DFT results

crystal & symmetry & case & functional & remark & result & experiment \\
\hline
SbAsSe2S & P21/c & - & r²SCAN+rVV10 & - & shear modulus 13 GPa; Young's modulus 33 GPa & - \\
Sr₂RhVO₆ & I4/m & - & r²SCAN+U & - & calculated band gap 0.53 eV & - \\
Rb4Au7Sn2 & R-3m & - & r2SCAN & - & resistivity at 300 K of a square wire 8 nm wide in r2SCAN 99.3 μΩ cm & - \\
Hf3Ti2GeB8 & P-6m2 & - & phonons alone in r²SCAN, at 300 K & - & mean free path of electrons at 300 K in r2SCAN 15.0 nm & - \\
La₈BiSe₇ & Fm3̄m & - & r2SCAN & - & density 6.58 g/cm³; energy above competing phases 17 meV/atom; cohesive energy 5.34 eV/atom; states at Fermi level 0.55 per eV per atom & - \\
(1 0 5)-oriented Mg₆Au₃Sn surface & P4/mmm & - & PBEsol & - & surface energy 0.78 J/m² & - \\
(1 0 1)-oriented kesterite Ag₂ZnSnTe₄ surface & - & - & r2SCAN & - & surface energy 0.28 J/m² & - \\
LiGa2SnSb & R3m & temperature: 300 & Boltzmann equation in PET-MAD, on a structure that the potential relaxed and DFT didn't & without scattering by electrons & mean lattice thermal conductivity at 300 K by the Boltzmann equation in a learned potential 8.32 W/(m K); lattice thermal conductivity in its best direction at 300 K by the Boltzmann equation in a learned potential 8.86 W/(m K); lattice thermal conductivity in its worst direction at 300 K by the Boltzmann equation in a learned potential 7.23 W/(m K); ratio of the best direction's lattice thermal conductivity to the worst's at 300 K by the Boltzmann equation in a learned potential 1.23; mean lattice thermal conductivity with one isotope of each element at 300 K by the Boltzmann equation in a learned potential 8.47 W/(m K); lattice thermal conductivity along a at 300 K by the Boltzmann equation in a learned potential 8.86 W/(m K) & - \\
CuScTe₂ & P3m1 & - & HSE06 & - & volume 26.2 Å³ per atom & - \\
SrLaOs₂Ir₂Si₄ & P4mm & - & r2SCAN & - & density 10.32 g/cm³; energy above competing phases 98 meV/atom; cohesive energy 6.24 eV/atom; states at Fermi level 0.55 per eV per atom & - \\
Tl₂O & Fd3̄m & - & r2SCAN & - & shear modulus 14 GPa; Young's modulus 36 GPa & - \\
Cu₂AuVSe₄ & P3₁ & temperature: 300 & Boltzmann equation in PET-MAD, on a structure that the potential relaxed and DFT didn't & - & share of the lattice thermal conductivity that is tunnelling between modes at 300 K by the Boltzmann equation in a learned potential 13.92 %; share of the heat-carrying phonons' scattering that is by four-phonon collisions at 300 K by the Boltzmann equation in a learned potential 23.6 %; free path beyond which half of the heat is carried at 300 K by the Boltzmann equation in a learned potential 60.8 nm; lattice thermal conductivity along a at 300 K by the Boltzmann equation in a learned potential 0.70 W/(m K); lattice thermal conductivity along b at 300 K by the Boltzmann equation in a learned potential 0.70 W/(m K); lattice thermal conductivity along c at 300 K by the Boltzmann equation in a learned potential 1.04 W/(m K) & - \\
Al₂WSiON₄ & P6₃mc & - & r²SCAN+rVV10 & - & lattice thermal conductivity along a at 300 K by the Boltzmann equation in r2SCAN 191.65 W/(m K); lattice thermal conductivity along b at 300 K by the Boltzmann equation in r2SCAN 191.65 W/(m K); lattice thermal conductivity along c at 300 K by the Boltzmann equation in r2SCAN 9.54 W/(m K); free path beyond which half of the heat is carried at 300 K by the Boltzmann equation in r2SCAN 148.9 nm; mean lattice thermal conductivity with one isotope of each element at 300 K by the Boltzmann equation in r2SCAN 135.84 W/(m K); share of the heat-carrying phonons' scattering that is by four-phonon collisions at 300 K by the Boltzmann equation in r2SCAN 1.8 % & - \\
(0001)-oriented Sc₂Cd₂O surface & P3̄m1 & - & r²SCAN+rVV10 & - & surface energy 1.07 J/m² & - \\
Li₂Al₄NbVN₈ & P2₁ & - & r2SCAN & - & formation energy -1.32 eV per atom & - \\
(C₂H₆)(CH₄)(HCl)₂(PBrF₂) & P1 & (1 0 2) facet & r²SCAN+rVV10 & perhaps lowered by a distortion & surface energy 0.09 J/m² & - \\
GeSb & C2/m & - & r²SCAN+rVV10 & - & net magnetic moment 0.00 μB per atom & - \\
Pd₂Ag₁₁Zn₇ & P4/mmm & - & r2SCAN & - & resistivity at 300 K of a square wire 8 nm wide in r2SCAN 19.5 μΩ cm & - \\
Sn₃TeSe₂ & Pnma & - & r²SCAN+rVV10 & - & density 6.14 g/cm³; energy above competing phases 13 meV/atom; cohesive energy 3.45 eV/atom & - \\
Sc₃H₂S₂ & R3̄m & spin-orbit: if heavy & linear response in r²SCAN & - & electron-phonon coupling λ 0.42 & - \\
KSnSb & P6₃mc & - & HSE06 & - & calculated band gap 0.78 eV & band gap 0.54 eV (powder, diffuse reflectance) \\
Ag₂PdO₃ & R32 & temperature: 900, bands: hse06, doping: 19 & Boltzmann transport in two models of scattering (r²SCAN's bands fitted to HSE06's, with spin-orbit coupling) & - & two-signed Seebeck coefficient at 900 K -345 μV/K & - \\
Ca₂SF₂ & P3̄m1 & temperature: 300, mass of: S, mass: 128.0 & Boltzmann equation in PET-MAD, on a structure that the potential relaxed and DFT didn't, with S's mass set to 128 & - & mean lattice thermal conductivity at 300 K by the Boltzmann equation in a learned potential, with one element's mass changed 3.47 W/(m K); lattice thermal conductivity in its best direction at 300 K by the Boltzmann equation in a learned potential, with one element's mass changed 3.82 W/(m K); lattice thermal conductivity in its worst direction at 300 K by the Boltzmann equation in a learned potential, with one element's mass changed 2.77 W/(m K); ratio of the best direction's lattice thermal conductivity to the worst's at 300 K by the Boltzmann equation in a learned potential, with one element's mass changed 1.38; mean lattice thermal conductivity with one isotope of each element at 300 K by the Boltzmann equation in a learned potential, with one element's mass changed 3.50 W/(m K); mean width of the phonons, as a share of their frequency, at 300 K by the Boltzmann equation in a learned potential, with one element's mass changed 2.77 % & - \\
BeGeN2 & P-4m2 & - & r²SCAN+rVV10 & - & density 4.97 g/cm³; energy above competing phases -169 meV/atom; cohesive energy 5.21 eV/atom & - \\